DFT results

Crystal & Space group & Method & G$_H$ [GPa] & Young's modulus E in the Hill approximation [GPa] & Isotropic Poisson ratio (VRH) & Polycrystalline longitudinal sound velocity [km/s] & Shear sound speed (polycrystalline) [km/s] & Debye temperature derived from elastic moduli [K] & observed \\
\hline
CuZnInSe$_3$ & Cm & MACE-MPA-0 (machine-learned potential) & 19.63 & 52.15 & 0.328 & 3.785 & 1.915 & 219.0 & CuZnInSe3 (alloy, F-43m): Debye temperature 223 K (calorimetric, fit of Cp/T against T² below 6 K) \\